| Crystal | Space group | System | experiment | Functional | Remark | Energy of formation [eV per atom] |
|---|---|---|---|---|---|---|
| OSr | P6_3/mmc | P63/mmc before relaxation | OSr (Fm-3m): formation enthalpy = -138.64 kcal/mol | GGA-PBEsol | - | -2.76 |
| GaMnNiSn | F-43m | - | - | PW91 | doubtful: it includes the strain energy of another functional's geometry | 0.17 |
| N2VZr | P-6m2 | - | - | r2SCAN+rVV10 | - | -1.49 |
| 211 MAX phase AlCZr2 | - | - | - | GGA-PBE | doubtful: it includes the strain energy of another functional's geometry | -0.70 |
| GePt4Si3 | Pm | - | - | GGA-PBE | - | -0.61 |
| Eu2Cd6Zn11 | R-3m | - | - | PBE+U | - | -0.15 |
| Ag6BiSn | Pmm2 | - | - | GGA-PBEsol | doubtful: it includes the strain energy of another functional's geometry | 0.03 |
| CSi | P-6m2 | - | CSi (cubic, beta, F-43m): formation enthalpy = -65.3 kJ/mol (298.15 K) | GGA-PBEsol | - | 0.96 |
| S7TeTi4 | R3m | - | - | MACE-MPA-0 (machine-learned potential) | - | -1.19 |
| BiCa2O6Ta | P4/mmm | - | - | MACE-MPA-0 (machine-learned potential) | - | -2.33 |
| Al2COs6 | P4/mmm | - | - | GGA-PBE | - | 0.25 |
| BiLaOSe2 | P4/nmm | - | - | r2SCAN+rVV10 | - | -1.94 |
| Al4AsN2P | Pm | - | - | revTPSS | doubtful: it includes the strain energy of another functional's geometry | -0.59 |
| AsIn2P | P-4m2 | - | - | PBE+D3(BJ) | - | -0.20 |
| Al6As3NP2 | P3m1 | - | - | LDA | - | -0.55 |
| Ta3VN4O4 | Cm | - | - | r²SCAN | - | -2.02 |
| α-Bi2Mg3 | - | - | formation enthalpy = -30.3 kcal/mol (298 K) | PBE+D3 | - | -0.25 |
| MgTe5Zn4 | R3m | - | - | SevenNet-l3i5 (machine-learned potential) | - | -0.56 |
| AlAs3Ga3P | Pm | - | - | SevenNet-0 (machine-learned potential) | - | -0.41 |
| Be2Ge2Li | P4/nmm | - | - | SCAN | doubtful: it includes the strain energy of another functional's geometry | -0.02 |
| Fe3Sn2Ti3 | P-6m2 | - | - | revTPSS | doubtful: it includes the strain energy of another functional's geometry | -0.16 |
| F2INaO2 | Cmcm | - | formation enthalpy = -848.7 kJ/mol (298 K, solution calorimetry) | LDA | doubtful: it includes the strain energy of another functional's geometry | -1.78 |
| GePdPt3Si3 | Pm | - | - | SevenNet-l3i5 (machine-learned potential) | - | -0.61 |
| HfO8V3 | Cmmm | - | - | GGA-PBEsol | doubtful: it includes the strain energy of another functional's geometry | -2.78 |
| AsClGa2 | Pmn2_1 | - | - | PET-OMat-S (machine-learned potential) | doubtful: it includes the strain energy of another functional's geometry | -0.45 |
| CCl5Y3 | P-62m | - | - | AM05 | - | -1.32 |
| STe2V2 | P3m1 | - | - | r²SCAN | doubtful: it includes the strain energy of another functional's geometry | -0.60 |
| GaInSe3 | R-3 | - | - | GGA-PBE | - | -0.42 |
| Al2O6SrZr | P4/mmm | - | - | GGA-PBE | - | -2.93 |
| Ti2MoN3 | P-3m1 | - | - | LDA | doubtful: it includes the strain energy of another functional's geometry | -1.60 |
| BiGaIn2O6 | R3 | - | - | vdW-DF | - | -1.52 |
| Cl12HfWZr2 | R-3m | - | - | LDA | - | -1.54 |